C4H9NO2 (C2/c): theory against experiment

Volume: calculated: r²SCAN+rVV10 8.04 Å³/atom | experiment: 8.67 Å³/atom (100 K, diffraction); 8.46 Å³/atom (150 K, diffraction)